Computed values

formula  symmetry  case  functional  remark  result  experimental value
hexagonal ordered GaTe0.5Se0.5  P-6m2  -  GLLB-SC  -  computed largest gap near EF 0.513 eV; computed E_LUMO − E_HOMO 0.513 eV  GaTe0.5Se0.5 (alloy, monoclinic, C2/m): band gap = 1.8 eV (nanostructure, photoluminescence)
A15 trimolybdenum silicide  -  W_Mo, x_W = 16.7%  PBE  -  mean density of states in a window of roughly ±0.4 eV centred on EF 0.472 states/eV per atom  -
SnGe2O6  C2/c  (001) surface, 5.3 Å film  HSE06  -  computed minimum direct band gap 2.873 eV  -
tetragonal gallium aluminum indium arsenide (Ga8AlInAs10)  P-4  -  PBEsol  -  heat of formation -0.3 eV per atom  -
CrI2Cl  -  2D form  revPBE  -  IP 5.9 eV  -
cubic ordered In0.5Ga0.5(110)  Pm-3m  d_slab = 15.0 Å  LDA (VWN)  -  computed E_gap 0.0 eV  -
vacancy-ordered double perovskite cesium hexachlorostannate(110)  -  d_slab = 11.0 Å  PBEsol  -  computed minimum direct band gap 2.672 eV  bulk Cs2SnCl6 (vacancy-ordered double perovskite, Fm-3m): band gap = 3.9 eV
WCoAl  P3112  -  PBEsol  -  computed E_gap 0.0 eV  -
K4BePAs  R3m  (11-20) surface, 8.5 Å film  PBE  -  IP 2.7 eV  -
trigonal Ga3PAs2  P3m1  V_As[0] (site 2 of 2), +0.5% biaxial strain in the (0001) plane (cubic {111}), 24-atom supercell  PBEsol  doubtful  total spin magnetic moment of the cell 0.325 μB; max. atomic spin moment ms 0.046 μB  -
monoclinic intermetallic CoPtNiAl3(110)  C2/m  d_slab = 9.7 Å  PBE  -  total magnetic moment per atom 0.0 μ_B/atom  -
orthorhombic niobium molybdenum nitride (NbMoN2)  Pmm2  -  PBE  doubtful: it includes the strain energy of another functional's geometry  heat of formation -0.8 eV per atom  -
tetragonal intermetallic PtNiAl2(100)  I4/mmm  d_slab = 10.4 Å  SevenNet-0 (machine-learned potential)  -  surface energy γ 1.0 J/m²  -
tetragonal tin lead sulfide (SnPbS2)  P4/mmm  (110) surface plane, d_slab = 5.9 Å  HSE06  -  EA 2.6 eV  -
InGaSSe  P3m1  sheet, 2 layers  PBE+D3(BJ)  -  average distance from each atom to its closest neighbor 2.510 Å; out-of-plane distance between the outermost atoms 13.08 Å; mean layer spacing 8.158 Å  -
indium monosulfide (InS)  -  2D form  LDA  -  computed E_gap 1.9 eV  -